Computed values

compound  symmetry  measured  theory  calculated smallest direct gap [eV]
tetragonal ordered Zr₀.₅Ti₀.₅O₂  P4̄m2  Zr0.5Ti0.5O2 (alloy, Pbcn): band gap 3.65 eV (diffuse reflectance at room temperature)  PBE0  4.613